tetragonal Bi2Co2BaO (#123) / MACE-MPA-0 (machine-learned potential) / cell volume per atom: 25 Å³/atom
trigonal Si4C3Ge (#156) / rev-vdW-DF2 / formation energy from the elements: 0.0 eV per atom
rhombohedral Zn2SSe (#160), at a pressure of 3 GPa / DFT-PBE / electron band mass: 0.14 m_e
hexagonal AlBNP (#187) / vdW-DF-C09 (remark: doubtful: the gap is so narrow that the bands may be crossed or inverted) / computed band gap Eg: 0.0 eV
GaAlO3 (Cm), -1% biaxial strain in the (001) plane / SevenNet-0+D3(BJ) (machine-learned potential) / cell volume per atom: 10 Å³/atom
tetragonal ZnMgO2 (#123), [100] axis strained uniaxially by -3% / PET-OMat-S (machine-learned potential) / E(ε) − E(0): 7.155 meV/atom / uniaxial stress (tension positive): -7.932 GPa
monoclinic H2CdGeO4 (#6), (001) plane strained biaxially by +1%, remaining dimensions unchanged / DFT-PBEsol / hole effective mass (harmonic mean over directions): 1.517 m_e
trigonal AlBN2 (#164) / rev-vdW-DF2 / computed smallest valence-to-conduction band gap at the same k-point: 2.026 eV
monoclinic SnSiO4 (#3) / mBJ / computed smallest valence-to-conduction band gap at the same k-point: 4.166 eV
hexagonal WTiGe (#189), at a pressure of 12 GPa / DFT-r2SCAN / volume change: -5.351 %
tetragonal MoReO6 (#99) / DFT-PBEsol (remark: doubtful) / wavenumber of the lowest-lying optical phonon at the Brillouin zone centre (negative if imaginary): 53.29 cm^-1
rhombohedral NiCo2RuSi8 (#160), at a pressure of 2.5 GPa / DFT-PBEsol / cell volume per atom: 13 Å³/atom
orthorhombic InCuNi2 (#38) / PET-OMat-S (machine-learned potential) / wavenumber of the lowest-lying optical phonon at the Brillouin zone centre (negative if imaginary): 71.60 cm^-1
orthorhombic TiWO4 (#65) / DFT (LDA) / electronic density of states near the Fermi level (within about 0.2 eV): 0.616 states/eV per atom
Si / DFT-r2SCAN / cell volume per atom: 20 Å³/atom [experimental value: volume = 20.02 Å³/atom (300 K, diffraction)]
orthorhombic GaSbSeTe2 (#44), uniaxial ε_[001] = +1.5%, ε⊥ = 0 / DFT-PBEsol / computed band gap Eg: 0.0 eV